First-principles data

Task: estimate the r2SCAN result for orthorhombic Ca₂Ir₇Pt₂B₆ (No. 21).
Answer: volume 14 Å³ per atom

Task: estimate the r2SCAN+rVV10 result for orthorhombic Rb₄Tl₃In₃ (No. 44).
Answer: volume 37 Å³ per atom

Q: What does r2SCAN give for orthorhombic Cs₂CrSe₂ (No. 72)?
A: The energy of formation is -1.1 eV per atom.

Q: What does PBEsol+DMFT at 600 K with a fixed double counting, paramagnetic give for hexagonal V₃PS₃ (No. 176) (double counting: fixed, kelvin: 600)?
A: The paramagnet's gap by DMFT is 0.0 eV, the mass enhancement by DMFT is 1.6, the electronic heat capacity coefficient γ by DMFT, per formula unit is 27.3 mJ/(mol K²), the paramagnet's largest lasting local moment along one axis by DMFT is 0.5 μB and the largest instantaneous local moment along one axis by DMFT is 1.93 μB.

Task: estimate the r2SCAN result for Os2TaGa (Fm-3m).
Answer: net moment 0.0 μB per atom

Experimentally, FeCl3 (R-3) has a cohesive energy of 1180.8 kJ/mol (298.15 K, atomisation enthalpy at 298 K). Experimentally, FeCl3 (molysite, R-3) has a density of 2.9 g/cm³ (measured specific gravity).
Q: What does r2SCAN+rVV10 give for FeCl3 (Cm)?
A: The density is 2.87 g/cm³, the energy above competing phases is 45 meV/atom and the cohesive energy is 3.32 eV/atom.

Task: estimate the r2SCAN+U result for monoclinic NaCoF₄ (No. 14).
Answer: largest atomic moment 3.08 μB, magnetisation 0.00 T and lead of parallel spins over the best other order -46 meV per magnetic atom

Q: What does HSE06 give for KNaS2O7 (C2)?
A: The net moment is 0.0 μB per atom.

Task: estimate the RPBE against the same mixture result for trigonal LaOsI (No. 164) (compare: mixture).
Answer: energy in RPBE above the mixture of its competing phases 24 meV per atom

Task: estimate the DD-r2SCANH with spin-orbit coupling result for ZnP2O6 (P1).
Answer: theoretical band gap 10.0 eV

Q: What does PBE give for Heusler CuAuZn₂?
A: The energy of formation is -0.1 eV per atom.

Task: estimate the HSE06 result for rhombohedral Cs₃Ag₃P₂ (No. 166).
Answer: theoretical band gap 2.1 eV

When LiBF4 (P3121) is measured, the density is 1.967 g/cm³.
Task: estimate the r2SCAN result for trigonal LiBF₄ (No. 152).
Answer: density 2.13 g/cm³ and cohesive energy 5.05 eV/atom

Experimentally, CsCu2I3 (Cmcm) has a volume of 35.30 Å³/atom (diffraction).
Task: estimate the PBE result for CsCu2I3 (Cmcm).
Answer: volume 39 Å³ per atom

Task: estimate the r2SCAN+rVV10 result for orthorhombic TlAlTe₂ (No. 71).
Answer: energy of formation -0.5 eV per atom

Q: What does r2SCAN give for hexagonal LaPt₄Cd (No. 186)?
A: The density is 15.07 g/cm³, the energy above competing phases is 105 meV/atom, the cohesive energy is 5.41 eV/atom and the states at Fermi level is 0.93 per eV per atom.

Task: estimate the r2SCAN+rVV10 result for rhombohedral NiMnTc₂O₆ (No. 148).
Answer: net moment 0.3 μB per atom

Q: What does r2SCAN give for tetragonal Fe₂Co₄SiAs (No. 123)?
A: The energy of formation is -0.2 eV per atom.

In the lab, Y3Ni2 (P41212) shows a density of 5.52 g/cm³ (X-ray density, X-ray diffraction).
Task: estimate the r2SCAN result for Y3Ni2 (C2/m).
Answer: density 5.62 g/cm³, cohesive energy 4.63 eV/atom and states at Fermi level 0.80 per eV per atom

Task: estimate the r2SCAN+U result for orthorhombic BaYb₂NiO₅ (No. 71).
Answer: theoretical band gap 0.4 eV

As measured, K3Bi (P63/mmc) has a formation enthalpy of -226.5 kJ/mol, or -0.5869 eV/atom.
Q: What does r2SCAN give for hexagonal K₃Bi (No. 194)?
A: The energy of formation is -0.5 eV per atom.

Task: estimate the HSE06 result for trigonal Mn₃O(CN₂)₂ (No. 164).
Answer: theoretical band gap 3.3 eV

Q: What does r2SCAN give for orthorhombic TiNiIn₂ (No. 63)?
A: The net moment is 0.0 μB per atom.

Task: estimate the r2SCAN+rVV10 result for NaH2P3O6F6 (Cmc21).
Answer: energy of formation -2.4 eV per atom

Q: What does r2SCAN+U give for monoclinic Sr₄Sn₃VO₁₂ (No. 14)?
A: The density is 6.11 g/cm³ and the energy above competing phases is 24 meV/atom.

Q: What does PBE give for tetragonal AgF₄ (No. 139)?
A: The largest atomic moment is 0.12 μB, the magnetisation is 0.05 T, the size of the spin polarisation at Fermi level is 80 % and the lead of parallel spins over the best other order is 5 meV per magnetic atom.

Q: What does r2SCAN give for orthorhombic YTi₂O₄ (No. 63)?
A: The net moment is 0.0 μB per atom.

Task: estimate the r2SCAN+rVV10 result for orthorhombic Tl₂ZnBr₄ (No. 62).
Answer: energy of formation -1.0 eV per atom

Task: estimate the r2SCAN result for monoclinic K₃Cr₂AgAs₄ (No. 12).
Answer: volume 27 Å³ per atom

Task: estimate the r2SCAN result for LiAgS (P42/ncm).
Answer: density 4.31 g/cm³, energy above competing phases -8 meV/atom and cohesive energy 3.29 eV/atom

Experimentally, Na3Bi (P63/mmc) has a band gap of 0.3 eV (film, 2 layers, 5 K, scanning tunnelling spectroscopy).
Task: estimate the HSE06 result for cubic Na₃Bi (No. 225).
Answer: theoretical least direct gap 0.18 eV

Task: estimate the r2SCAN result for orthorhombic CaAu₇Si₂ (No. 65).
Answer: bulk modulus 121 GPa